crystal, symmetry, case, observed, functional, remark, maximum zone-center phonon frequency (no LO-TO splitting) [cm-1]
orthorhombic Ru2NF2Cl, Pmmm, -, -, SevenNet-0 (machine-learned potential), doubtful: it relaxed to a cell whose proportions differ from the given one's by over 8%; without LO-TO splitting, 502
trigonal MgCdSSe, P3m1, biaxially strained by -1.6% in the (10-10) plane, -, DFT (r2SCAN), without LO-TO splitting, 314
rutile TiO2, P42/mnm, -1% biaxial strain in the (001) plane, "unstrained TiO2 (rutile, P42/mnm): highest zone-centre phonon = 826 cm⁻¹ (Raman-active B2g mode)", GFN1-xTB (tight binding), without LO-TO splitting, 690
monoclinic Ca4CSeI2, C2/m, -, -, DFT-PBE, without LO-TO splitting, 418
tetragonal GeSb2S4, I-4m2, -, -, PET-MAD-S 1.6 (machine-learned potential), without LO-TO splitting, 228
rock-salt scandium monosulphide, Fm-3m, -, -, WC, without LO-TO splitting, 321
orthorhombic MgCdPCl, Pmm2, -, -, PET-OMat-S (machine-learned potential), without LO-TO splitting, 385
gamma-titanium monoaluminide, -, uniaxially strained by +1% along [100], -, MACE-MPA-0 (machine-learned potential), without LO-TO splitting, 276
TaMoCuAl5, P4/mmm, -, -, EAM (force field), without LO-TO splitting, 296
hexagonal WSi2, P6222, -1.5% biaxial strain in the (0001) plane, "WSi2 (I4/mmm): highest zone-centre phonon = 450 cm⁻¹ (film, Raman scattering)", DFT-PBE, without LO-TO splitting, 426
rhombohedral Al2PAs, R3m, constrained to the Ga2PAs lattice, -, DFT-PBEsol, without LO-TO splitting, 424
trigonal YScAlN3, P3m1, -, -, DFT (LDA), without LO-TO splitting, 672